Sn2Hg3Se4Te (I4mm, #107) by LDA (remark: doubtful) → electronic density of states near the Fermi level (within about 0.2 eV) 0.320 states/eV per atom
CoVN2 (R-3m, #166) by GGA-PBE → electronic density of states near the Fermi level (within about 0.2 eV) 0.528 states/eV per atom, average vF 2.664 10⁵ m/s, spin polarization near EF 39.04 %, maximum local spin moment 1.051 μB
PbBi (Fm-3m, #225) by GGA-PBEsol (remark: doubtful: the k-mesh, or the interpolation on it, may be too coarse) → electronic density of states near the Fermi level (within about 0.2 eV) 0.778 states/eV per atom, average vF 12.36 10⁵ m/s
TaNbC2 (P4/mmm, #123), under an applied pressure of 10 GPa by WC → electronic density of states near the Fermi level (within about 0.2 eV) 0.329 states/eV per atom, average vF 8.709 10⁵ m/s
ZrMoN2 (P-6m2, #187), under an applied pressure of 2.5 GPa by GGA-PBEsol → electronic density of states near the Fermi level (within about 0.2 eV) 0.531 states/eV per atom, average vF 2.679 10⁵ m/s
HfTiGe2 (Amm2, #38) by LDA → electronic density of states near the Fermi level (within about 0.2 eV) 0.440 states/eV per atom, average vF 3.894 10⁵ m/s
3R-TaS2 by vdW-DF-cx → electronic density of states near the Fermi level (within about 0.2 eV) 0.746 states/eV per atom, average vF 2.752 10⁵ m/s, Drude ħω_p (rms average over x, y and z) 3.037 eV, free-carrier plasma energy in the ab plane 3.691 eV, c-axis Drude plasma frequency 0.656 eV, (ρλ)_avg over directions 16.17 10⁻¹⁶ Ω m²; vs experimental value: TaS2 (P63/mmc): plasma energy 2.98 eV (roughly, in the basal plane, from the integrated optical conductivity, on a single crystal), plasma energy 2.98 eV (single crystal, in the basal plane, in-plane reflectivity)
VAsBr, 2D sheet, under an in-plane biaxial strain of +2% by GGA-PBEsol → electronic density of states near the Fermi level (within about 0.2 eV) 0.851 states/eV per atom, spin polarization near EF -34.91 %, maximum local spin moment 0.420 μB, energy relative to the unstrained structure 6.943 meV/atom, average in-plane stress σ2D (+ tensile, − compressive) 1.758 N/m
LiPdGa2 (Fm-3m) by GGA-PBE → electronic density of states near the Fermi level (within about 0.2 eV) 0.266 states/eV per atom, average vF 10.01 10⁵ m/s
rock-salt HfN (Fm-3m, #225) by LDA → electronic density of states near the Fermi level (within about 0.2 eV) 0.312 states/eV per atom, average vF 10.74 10⁵ m/s
CoNiSi (F-43m, #216) by GGA-PBE → electronic density of states near the Fermi level (within about 0.2 eV) 1.597 states/eV per atom, average vF 1.918 10⁵ m/s, spin polarization near EF -66.94 %, maximum local spin moment 1.311 μB
CsGaOSe (Pmm2), at 0.5 GPa by GGA-PBEsol → electronic density of states near the Fermi level (within about 0.2 eV) 0.219 states/eV per atom, average vF 3.416 10⁵ m/s